Simulation summary

Within PBEsol, V_{Al}× (site 1 of 4) in hexagonal Al7 Co1 in P-6m2 (32-atom supercell, Al-rich conditions) is found to have a formation energy of 1.9 eV.
Within r²SCAN, V_{Ti}× (site 2 of 3) in monoclinic N6 Ti5 Zr1 in C2/m (36-atom supercell) is found to have a density of states within about 0.4 eV of the Fermi level of 0.346 states/eV per atom.
O_{N} (site 1 of 8) in monoclinic Ge2 N4 Si1 in Pm (1-in-16 replacement) was studied in SCAN (remark: doubtful: it includes the strain energy of another functional's geometry), where its substitution energy equals -0.5 eV.
Within LDA, a (0001)-oriented slab of Rh3 Si2 (t ≈ 10 Å, outermost Rh atoms replaced with Pt) is found to have a density of states within about 0.2 eV of the Fermi level of 0.277 states/eV per atom.
Within PET-OMAD-S (machine-learned potential), the (010) surface of Ta2VC3 in Immm (6.5 Å film) is found to have a surface energy of 1.5 J/m2.
Within r²SCAN, monoclinic Hf3 O8 V1 in C2/m is found to have a largest spin moment on one atom of 0.826 μB.
Within PBEsol, monoclinic Al4 Ga1 In1 P6 in Cm is found to have a mean distance from Ga to its 4 nearest neighbours of 2.372 Å and a mean distance from In to its 4 nearest neighbours of 2.519 Å.
Within PBE, Mn_{Fe} in orthorhombic B2 Co3 Fe1 in Fmm2 (1-in-6 replacement) is found to have a lattice constant a of 4.217 Å, a lattice constant b of 7.156 Å, a lattice constant c of 7.022 Å, a mean distance from the doped site to its 15 nearest neighbours of 2.481 Å and a change in volume per atom of 0.164 %.
Within PBE, the (110) face of tetragonal Fe2 Ni1 Ru1 in P4/mmm (d_slab = 4.2 Å) is found to have a work function of 4.7 eV.
orthorhombic Cd3 Se2 Te2 Zn1 in Amm2 was studied in Stillinger-Weber (force field), where its volume equals 29 Å³/atom.
Within PW91, δ′-NbN in P63/mmc is found to have a density of states within about 0.4 eV of the Fermi level of 0.216 states/eV per atom.
Al_{Ni} in ullmannite (NiSbS) (1-in-8 replacement) was studied in PBE, where its density of states within about 0.4 eV of the Fermi level equals 0.390 states/eV per atom.
Within LDA, the (10-10) face of rhombohedral Ni1 Pd1 in R-3m (d_slab = 4.6 Å) is found to have a magnetic moment of 0.6 μB/atom.
hexagonal Ag1 Co1 in P-6m2 was studied in PBE, where its bulk modulus equals 127 GPa.
The (10-10) face of trigonal Be2 Ga1 Ti3 in P-3m1 (d_slab = 7.3 Å) was studied in PBEsol, where its density of states within about 0.2 eV of the Fermi level equals 1.224 states/eV per atom.
monoclinic Mg1 Pb1 in C2/m was studied in PBE, where its lattice constant a equals 11.46 Å, its lattice constant b equals 3.477 Å, its lattice constant c equals 5.518 Å, its density equals 7.199 g/cm³, its mean distance to the nearest neighbour equals 3.191 Å and its β of the conventional cell equals 103.7 °.
rhombohedral Bi2 Ge1 S8 Sb2 Sn1 in R3m was studied in LDA (remark: doubtful), where its hole mass (harmonic mean over directions) equals 0.739 m_e.
Within PBE+D3(BJ), trigonal ordered TaSe1.5S0.5 in P3m1 is found to have a formation energy of -0.9 eV/atom.
Within HSE06@PBE, the (11-20) face of trigonal ordered CdSe0.5Te0.5 in P3m1 (d_slab = 9.1 Å) is found to have an ionization potential of 6.1 eV.
Within optB86b-vdW, a sheet of brucite MgH2O2 in P-3m1 (1 layer) is found to have an ionization potential of 4.6 eV.
V_{Cd}× (site 3 of 3) in triclinic Cd1 Pb1 Te2 in P1 (24-atom supercell) was studied in PBEsol, where its mean outward shift of the defect site's first shell of neighbours equals 0.016 Å and its largest shift of a host atom equals 0.190 Å.
monoclinic Cd2 Hg1 Se4 Zn1 in Pc was studied in Stillinger-Weber (force field), where its bulk modulus equals 57 GPa.
The (001) face of orthorhombic Bi2Se3 in Pnma (d_slab = 22.9 Å) was studied in vdW-DF2 (remark: doubtful: it includes the strain energy of another functional's geometry), where its surface energy equals 0.3 J/m2.
The (001) face of beta-PtI2 (d_slab = 6.7 Å) was studied in LDA, where its calculated smallest direct gap equals 0.387 eV.
Within LDA, the (11-20) face of rhombohedral Br1 K1 P1 Ti1 in R3m (d_slab = 5.7 Å) (remark: doubtful: the cells may differ in a second way, such as a distortion that only some of them made, so their differences needn't come from the stated change) is found to have an ionization potential of 3.6 eV.
As measured, Si3N4 (P63/m) has a formation enthalpy of -828 kJ/mol (powder, 298.15 K, fluorine combustion calorimetry). Within LDA, beta-Si3N4 in P63/m (remark: doubtful: it includes the strain energy of another functional's geometry) is found to have a formation energy of -1.5 eV/atom.
Within PBEsol, the (100) face of orthorhombic Mo1 Ti1 in Cmmm (d_slab = 9.4 Å) is found to have a work function of 3.8 eV.
Within LDA, a two-dimensional crystal of hexagonal Mo1 Se1 Te1 in P63mc (1-layer slab) is found to have a cleavage energy of 0.3 J/m2.
Within PBE, a two-dimensional crystal of Ga1 In3 S1 Se1 Te2 is found to have a mean in-plane Young's modulus of the sheet of 45.70 N/m and an energy of mixing from In4Te2SeS and Ga4Te2SeS as such sheets of 5.860 meV/atom.
A two-dimensional crystal of monoclinic I2 Te2 Th1 in C2/m (2-layer-thick film) was studied in r2SCAN+rVV10, where its electron affinity equals 4.3 eV.
Experiment gives CsMn2P2 (I4/mmm) an ordered moment of 2.94 μB (for Mn, 3.5 K, neutron powder diffraction). CsMn2P2 in I4/mmm was studied in PBEsol, where its density of states within about 0.2 eV of the Fermi level equals 0.669 states/eV per atom, its spin polarisation near the Fermi level equals -65.19 % and its largest spin moment on one atom equals 1.792 μB.
orthorhombic C3 Hf1 Ta2 in Immm was studied in PBEsol, where its volume equals 11 Å³/atom.